Ni(UO2)2(AsO4)2·12H2O (P-1): calculated and measured properties

### Volume
| source | value | notes |
|---|---|---|
| r²SCAN+U+rVV10 | 10.15 Å³/atom | calculated |
| experiment | 10.63 Å³/atom | diffraction |